DFT results

Formula	Space group	System	Functional	Result	experimental value
CaMnSb₂	P4/nmm	+3% (001) biaxial strain	r²SCAN	lattice constant a 4.467 angstrom; lattice parameter c 10.89 angstrom; theoretical density 5.174 g/cm³; mean nearest-neighbour distance 3.010 angstrom; minimum distance from Sb to its nearest neighbors 2.771 angstrom; longest Sb bond length in the first coordination shell 3.339 angstrom	unstrained CaMnSb2 (SrZnSb2 type, Pnma): density 5.43 g/cm³ (single crystal, X-ray density, X-ray diffraction)
Fe₂Co₂Cu₅Au₃	Cm	-0.5% (001) biaxial strain	GGA-PBEsol	lattice constant a 7.015 angstrom; lattice parameter b 7.719 angstrom; lattice parameter c 5.908 angstrom; theoretical density 12.37 g/cm³; mean nearest-neighbour distance 2.475 angstrom; minimum distance from Co to its nearest neighbors 2.336 angstrom	-
YAu₄Ag₂	I4/mmm	-	r²SCAN	lattice constant a 7.112 angstrom; lattice parameter c 5.360 angstrom; theoretical density 13.38 g/cm³; mean nearest-neighbour distance 2.806 angstrom	-
C₃H₂₀N₄O₁₀	Fmm2	-	r2SCAN+D3(BJ)	lattice constant a 6.975 angstrom; lattice parameter b 15.76 angstrom; lattice parameter c 10.49 angstrom; theoretical density 1.568 g/cm³; mean nearest-neighbour distance 1.091 angstrom; minimum distance from O to its nearest neighbors 0.976 angstrom	a = 7.192, b = 15.891, c = 10.491 Å (diffraction, on the paper's own axes)
BaMgIn₃	I4̄m2	at 2 GPa	r²SCAN	lattice constant a 4.759 angstrom; lattice parameter c 12.44 angstrom; theoretical density 5.968 g/cm³; mean nearest-neighbour distance 3.030 angstrom; minimum distance from In to its nearest neighbors 2.829 angstrom; longest In bond length in the first coordination shell 2.921 angstrom	-
W₂V₂STe₇	P3m1	-2% (0001) biaxial strain	r2SCAN+rVV10	lattice constant a 3.446 angstrom; lattice parameter c 28.07 angstrom; theoretical density 8.024 g/cm³; mean nearest-neighbour distance 2.650 angstrom; minimum distance from Te to its nearest neighbors 2.669 angstrom; longest Te bond length in the first coordination shell 2.727 angstrom	-
Pb6SSeTe4	Cm	-	HSE06	lattice constant a 19.65 angstrom; lattice parameter b 4.498 angstrom; lattice parameter c 9.092 angstrom; theoretical density 7.925 g/cm³; mean nearest-neighbour distance 3.076 angstrom; β (conventional cell) 103.6 °	-
Ca2TeF2	P-3m1	-0.5% biaxial strain in the (11-20) plane	HSE06	lattice constant a 4.165 angstrom; lattice parameter c 6.944 angstrom; theoretical density 3.892 g/cm³; mean nearest-neighbour distance 2.433 angstrom; minimum distance from F to its nearest neighbors 2.266 angstrom; longest F bond length in the first coordination shell 2.541 angstrom	-
Pt₅LiAg₂	I4/mmm	-1.5% (001) biaxial strain	r²SCAN	lattice constant a 3.852 angstrom; lattice parameter c 16.21 angstrom; theoretical density 16.54 g/cm³; mean nearest-neighbour distance 2.701 angstrom; minimum distance from Ag to its nearest neighbors 2.724 angstrom; longest Ag bond length in the first coordination shell 2.910 angstrom	-
InAlPSb	P21/m	-	r²SCAN	lattice constant a 3.809 angstrom; lattice parameter b 4.969 angstrom; lattice parameter c 9.813 angstrom; theoretical density 5.306 g/cm³; mean nearest-neighbour distance 2.582 angstrom; β (conventional cell) 96.94 °	-
Hf₄FeCu₃	Pmmm	+2.4% (001) biaxial strain	GGA-PBEsol	lattice constant a 3.188 angstrom; lattice parameter b 4.640 angstrom; lattice parameter c 8.816 angstrom; theoretical density 12.23 g/cm³; mean nearest-neighbour distance 2.693 angstrom; minimum distance from Cu to its nearest neighbors 2.702 angstrom	-
Cr₂Mn₃Al	P4/mmm	-	r²SCAN	lattice constant a 2.807 angstrom; lattice parameter c 8.524 angstrom; theoretical density 7.315 g/cm³; mean nearest-neighbour distance 2.395 angstrom; minimum distance from Cr to its nearest neighbors 2.347 angstrom; longest Cr bond length in the first coordination shell 2.450 angstrom	-
Sn5S7	P-3m1	+0.8% biaxial strain in the (0001) plane	r2SCAN+rVV10	lattice constant a 3.902 angstrom; lattice parameter c 21.27 angstrom; theoretical density 4.843 g/cm³; mean nearest-neighbour distance 2.670 angstrom; minimum distance from Sn to its nearest neighbors 2.615 angstrom; longest Sn bond length in the first coordination shell 2.940 angstrom	-
Mn₃AlTe₆	Pm	at 1.5 GPa	GGA-PBEsol	lattice constant a 6.785 angstrom; lattice parameter b 3.909 angstrom; lattice parameter c 9.459 angstrom; theoretical density 6.464 g/cm³; mean nearest-neighbour distance 2.636 angstrom; minimum distance from Te to its nearest neighbors 2.560 angstrom	-
Bi₂LaAlO₆	R3	-	HSE06	lattice constant a 5.863 angstrom; lattice parameter c 14.58 angstrom; theoretical density 7.803 g/cm³; mean nearest-neighbour distance 2.057 angstrom	-
Ba₂ZnBi₂	Ibam	+1.2% [010] uniaxial strain	HSE06	lattice constant a 7.334 angstrom; lattice parameter b 14.63 angstrom; lattice parameter c 7.129 angstrom; theoretical density 6.583 g/cm³; mean nearest-neighbour distance 3.088 angstrom; minimum distance from Ba to its nearest neighbors 3.420 angstrom	Ba2ZnBi2 (Ibam): a = 7.28, b = 14.325, c = 7.089 Å (200 K, diffraction, on the paper's own axes)